DFT results

compound, symmetry, case, method, remark, result, experimental value
c-BN, -, "Hg(B), site fraction 1/27", r2SCAN0, -, theoretical widest DOS gap near the Fermi level EF 4.165 eV; theoretical ε(lowest unoccupied) − ε(highest occupied) 0.000 eV; M_tot per cell 1 Bohr magnetons; maximum local spin moment 0.149 Bohr magnetons, "undoped BN (cubic, F-43m): band gap = 6.4 eV"
CsNa2H3, No. 71, "V(H)⁰ (4-fold site), simulation box of 30 atoms", r2SCAN50, doubtful, theoretical widest DOS gap near the Fermi level EF 3.107 eV, -
cinnabar-type HgSe, -, -, r2SCAN+D3(BJ), -, theoretical widest DOS gap near the Fermi level EF 1.113 eV; theoretical ε(lowest unoccupied) − ε(highest occupied) 1.113 eV, HgSe (F-43m): band gap = 0.0 eV (zero-gap material)
MgCrO4, C2/m, -, HSE06 hybrid DFT, -, theoretical widest DOS gap near the Fermi level EF 3.936 eV; theoretical ε(lowest unoccupied) − ε(highest occupied) 3.936 eV, -
Ga2Al3Sb5, I-4m2, -, r2SCAN meta-GGA, -, theoretical widest DOS gap near the Fermi level EF 1.166 eV; theoretical ε(lowest unoccupied) − ε(highest occupied) 1.166 eV, -
Cd7SSe2Te4, Cm, -, SCAN0, -, theoretical widest DOS gap near the Fermi level EF 2.074 eV; theoretical ε(lowest unoccupied) − ε(highest occupied) 2.074 eV, -
B-V2O5, -, "Ru(V), site fraction 1/8", HSE06 hybrid DFT, -, theoretical widest DOS gap near the Fermi level EF 1.896 eV; theoretical ε(lowest unoccupied) − ε(highest occupied) 1.896 eV; M_tot per cell 3 Bohr magnetons, "undoped V2O5 (orthorhombic Pmmn): optical gap = 2.11 eV (powder, 300 K, UV-vis diffuse reflectance)"
Sr3Ga3N5, P-1, "P substituting for N (site 2 of 5), 1 in 20", r2SCAN+D3(BJ), -, theoretical widest DOS gap near the Fermi level EF 1.835 eV; theoretical ε(lowest unoccupied) − ε(highest occupied) 1.835 eV, -